Q: What does LAK give for BiCs4O5Sb (space group Cm, #8)?
A: The formation energy is -1.64 eV/atom.

Q: What does LDA give for Au3CuIn (space group P21/c, #14) (remark: doubtful: it includes the strain energy of another functional's geometry)?
A: The formation energy is -0.09 eV/atom.

Q: What does PET-OMat-S+D3(BJ) (machine-learned potential) give for AlGaMgSe2Te2 (space group C2, #5)?
A: The formation energy is -0.66 eV/atom.

Task: estimate the LDA result for La2W2O9 (space group P-1) (remark: doubtful: it includes the strain energy of another functional's geometry).
Answer: formation energy -3.15 eV/atom
When it is measured, the formation enthalpy is -3707 kJ/mol.

Task: estimate the HSE06 result for Ni2Sn2Sb (space group P21/m) (remark: doubtful: it includes the strain energy of another functional's geometry).
Answer: formation energy -0.14 eV/atom

Q: What does SevenNet-l3i5 (machine-learned potential) give for Co3Fe3Ni2Pt2 (space group P4mm, #99)?
A: The formation energy is -0.08 eV/atom.

Q: What does MACE-MPA-0 (machine-learned potential) give for InNi4Pd (space group F-43m, #216)?
A: The formation energy is -0.07 eV/atom.

Task: estimate the r2SCAN+D3(BJ) result for Ca2SrTe3 (space group Immm, #71).
Answer: formation energy -1.98 eV/atom

Q: What does LDA give for Hf2RuRh (space group Fm-3m) (remark: doubtful: it includes the strain energy of another functional's geometry)?
A: The formation energy is -0.78 eV/atom.

Q: What does MACE-MPA-0 (machine-learned potential) give for Cu2Se2SiTe2Zn (space group C2, #5)?
A: The formation energy is -0.29 eV/atom.

Task: estimate the PBEsol result for Au2Pd2V (space group I4/mmm, #139).
Answer: formation energy -0.16 eV/atom

Task: estimate the r2SCAN+SOC result for Ga2In2S5Se (space group C2, #5) (remark: doubtful: it includes the strain energy of another functional's geometry).
Answer: formation energy -0.65 eV/atom

Q: What does r2SCAN give for Mg2O8SrV2 (space group R3m, #160)?
A: The formation energy is -2.74 eV/atom.

Q: What does r2SCAN give for As2BaO8Ti (space group P-3, #147)?
A: The formation energy is -2.31 eV/atom.

Task: estimate the MACE-MPA-0 (machine-learned potential) result for As2Mg2Pd3 (space group C2/m, #12) (remark: doubtful: it relaxed to a cell whose proportions differ from the given one's by over 8%).
Answer: formation energy -0.55 eV/atom

Q: What does TM give for TaTe8V3 (space group R-3m, #166) (remark: doubtful: it includes the strain energy of another functional's geometry)?
A: The formation energy is -0.37 eV/atom.

Q: What does PBEsol give for Br2Cl4K2Ru (space group I4/mmm, #139)?
A: The formation energy is -1.21 eV/atom.

Task: estimate the PBEsol result for ordered Mg0.5Hg0.5Te (space group I-42d, #122).
Answer: formation energy -0.47 eV/atom

Q: What does AM05 give for strontium orthogermanate (Sr2GeO4) (space group P21/m, #11) (remark: doubtful: it includes the strain energy of another functional's geometry)?
A: The formation energy is -2.51 eV/atom.

Task: estimate the r2SCAN result for InAl4AsP4 (space group Imm2).
Answer: formation energy -0.65 eV/atom

Q: What does PBEsol give for H3Lu3SeTe2 (space group R32, #155)?
A: The formation energy is -1.19 eV/atom.

Task: estimate the r2SCAN+D3(BJ) result for thallium(III) chloride (TlCl3) (space group C2/m, #12).
Answer: formation energy -0.91 eV/atom
Experiment gives it a formation enthalpy of -315 kJ/mol (YCl3 type).

Task: estimate the HSE06 result for BiZr (space group P4/nmm, #129) (remark: doubtful: it includes the strain energy of another functional's geometry).
Answer: formation energy -0.45 eV/atom

Q: What does LDA give for a 2D form of NbS8Sn3 (space group P2/m, #10) (1 layer) (remark: doubtful: it includes the strain energy of another functional's geometry)?
A: The formation energy is -0.59 eV/atom.

Task: estimate the r2SCAN result for In2ZrBr6 (space group R-3) (remark: doubtful: it includes the strain energy of another functional's geometry).
Answer: formation energy -1.39 eV/atom

Q: What does HSE06 give for antiferroelectric lead zirconate?
A: The formation energy is -2.54 eV/atom.

Q: What does HSE06 give for Pt5S2Se2 (space group Pc, #7) (remark: doubtful: it includes the strain energy of another functional's geometry)?
A: The formation energy is -0.44 eV/atom.

Task: estimate the MACE-MPA-0+D3(BJ) (machine-learned potential) result for AlO9ScY4 (space group P21/c, #14).
Answer: formation energy -3.62 eV/atom

Task: estimate the r2SCAN+rVV10 result for Pd2In (space group Pnma) (remark: doubtful: it includes the strain energy of another functional's geometry).
Answer: formation energy -0.58 eV/atom
When it is measured, the formation enthalpy is -0.6261 eV/atom (powder, 320 K, liquid-tin solution calorimetry).

Task: estimate the HSE06 result for Pt3Sb2 (space group Ibam, #72) (remark: doubtful: it includes the strain energy of another functional's geometry).
Answer: formation energy -0.52 eV/atom

Q: What does r2SCAN give for N3Ta2W (space group P-6m2, #187)?
A: The formation energy is -0.92 eV/atom.

Q: What does rVV10 give for AlGaGe2Se2 (space group P2/m, #10)?
A: The formation energy is -0.43 eV/atom.